Calculated properties

DD-PBE0 run on Zn6S2Se3Te (Cm), neutral S-on-Se antisite (site 2 of 3), 36-atom cell finished: theoretical maximum gap around the Fermi energy = 2.102 eV, theoretical occupied-unoccupied gap = 2.102 eV
GGA-PBEsol run on D019 Ni3In, titanium replacing indium (Ti_{In}), 1 in every 6 substituted finished: length of lattice vector a = 5.222 Å, cell length c = 4.163 Å, average bond length at the dopant site (12 nearest neighbors) = 2.564 Å, atomic volume change ΔΩ/Ω0 = -1.692 %
HSE06 run on antiperovskite Co4N finished: largest single-site spin moment (m_max) = 2.205 Bohr magnetons [measured: Co4N (Pm-3m): ordered moment 1.48 μB (film, for Co, 300 K, XMCD)]
GGA-PBEsol run on orthorhombic RuIrCo4 (Amm2), (010) surface plane, 7.8-Å-thick slab finished: nearest-neighbor distance averaged over all atoms = 2.403 Å, slab thickness d between the centres of the outermost atoms = 6.454 Å, shortest interatomic contact = 2.324 Å
MACE-MPA-0 (machine-learned potential) run on Sn2TeSeO10 (C2) finished: vt (polycrystal) = 2.208 km/s, elastic Debye temperature θD = 291.8 K
PET-OMAD-S (machine-learned potential) run on MgV4GaC2 (P-6m2) (remark: without LO-TO splitting) finished: highest optical phonon frequency at Γ = 711 cm^-1
r²SCAN run on rhombohedral Mn5Al8 (R3m), arsenic replacing aluminum (As_{Al}) (next to 9 Al and 3 Mn), 1 in every 16 substituted (remark: doubtful: it includes the strain energy of another functional's geometry) finished: substitutional energy = 1.0 eV
r²SCAN run on Sn5GeSe6 (C2/m), (010) surface, 6.2 Å film finished: surface energy σ = 0.5 J m⁻²
r²SCAN run on MgY2O4 (Imma), neutral Y-on-Mg antisite, 28-atom cell finished: average outward relaxation of the first-neighbor shell around the defect = 0.077 Å, largest displacement of a host atom = 0.150 Å
PET-OMat-S (machine-learned potential) run on Ba4SeTe3 (Pmmm), As substituting for Te (site 2 of 2), 1 in 12 finished: substitutional energy = 1.9 eV
r²SCAN run on tetragonal Ta5WPt2 (P-4m2) finished: crystallographic density Dx = 18.04 g cm⁻³, nearest-neighbor distance averaged over all atoms = 2.634 Å, length of lattice vector a = 5.144 Å, cell length c = 5.143 Å, average distance from W to its 14 nearest neighbors = 2.988 Å, average distance from Ta to its 14 nearest neighbors = 2.990 Å
PBEsol+DMFT run on orthorhombic TiCl2 (Fmm2) finished: largest persistent d-electron local moment in the paramagnet = 0.056 Bohr magnetons, largest instantaneous d-shell magnetic moment = 1.547 Bohr magnetons
r²SCAN run on tetragonal BaIrRhP2 (I-4m2), (100) surface plane, 5.9-Å-thick slab finished: nearest-neighbor distance averaged over all atoms = 2.476 Å, slab thickness d between the centres of the outermost atoms = 4.710 Å, shortest interatomic contact = 2.211 Å
GGA-PBEsol run on KRuO3 (R-3m) finished: V/N = 14 Å³ per atom
GGA-PBEsol run on tetragonal Ga4AlSb5 (I-4m2) (remark: without LO-TO splitting) finished: highest optical phonon frequency at Γ = 329 cm^-1
optPBE-vdW run on WRu2Si, (110)-oriented film, thickness ≈ 8 Å, indices referred to the ordered cell finished: workfunction = 4.8 eV
SCAN run on rhombohedral La2YLuO6 (R3) (remark: doubtful: it includes the strain energy of another functional's geometry) finished: enthalpy of formation = -3.8 eV atom⁻¹
DD-RSH-CAM run on tetragonal AgGaS2, gold replacing silver (Au_{Ag}), 1 in every 8 substituted finished: theoretical maximum gap around the Fermi energy = 2.408 eV, theoretical occupied-unoccupied gap = 2.408 eV [measured: undoped AgGaS2 (I-42d): band gap 2.73 eV]
PET-OMat-S (machine-learned potential) run on rhombohedral BaCaIrGa (R3m), (11-20) surface plane, 8.6-Å-thick slab finished: surface energy σ = 0.5 J m⁻²
SCAN+rVV10 run on tetragonal Al5P4Sb (I-4) (remark: doubtful) finished: me* = 0.32 m_e
revTPSS run on α-tellurium dioxide (P4_12_12), Au-for-Te substitution, 1 out of 8 (remark: doubtful: it includes the strain energy of another functional's geometry) finished: substitutional energy = 4.3 eV
GGA-PBEsol run on SrBiNO5 (P1), neutral O vacancy (site 5 of 6), 32-atom cell, from the pure elements finished: defect formation energy = 3.9 eV
r²SCAN run on orthorhombic ScZr2In3 (Cmmm) finished: length of lattice vector a = 4.447 Å, b = 13.37 Å, cell length c = 4.433 Å
rVV10 run on trigonal TaPt3Se8 (P-3m1), phosphorus replacing selenium (P_{Se}) (site 2 of 4), 1 in every 24 substituted finished: DOS near EF (about ±0.4 eV) = 0.352 states/eV per atom
GGA-PBEsol run on trigonal CdZn5Se4S2 (P31m) (remark: doubtful) finished: static relative permittivity = 10
HSE06 run on trigonal InAuCuBi (P3m1), neutral interstitial carbon (C_{i}), simulation box of 36 atoms finished: DOS near EF (about ±0.4 eV) = 0.310 states/eV per atom
BEEF-vdW run on BaAu2GaSi (Cmme), Pd substituting for Au (4-fold site), 1 in 12 (remark: doubtful: it includes the strain energy of another functional's geometry) finished: substitutional energy = -0.5 eV
r²SCAN run on monoclinic NaAuSe2 (P2_1/c), neutral gold vacancy (V_{Au}), simulation box of 32 atoms finished: theoretical maximum gap around the Fermi energy = 0.570 eV, theoretical occupied-unoccupied gap = 0.049 eV
SevenNet-l3i5 (machine-learned potential) run on trigonal BiGaTeO6 (P312) finished: lowest zone-center optical phonon frequency (negative if imaginary) = 95.09 cm^-1
HSE06 run on tetragonal K2CdSnS4 (I-4), (100) surface plane, 10.9-Å-thick slab finished: theoretical energy gap = 2.9 eV [measured: bulk K2CdSnS4 (monoclinic): band gap 2.2 eV]
GGA-PBEsol run on rhombohedral Co3Pd3Ni (R3m), (11-20) surface plane, 6.5-Å-thick slab finished: surface energy σ = 2.1 J m⁻²
GGA-PBEsol run on tetragonal RuCuAl3 (I4mm) finished: enthalpy of formation = -0.4 eV atom⁻¹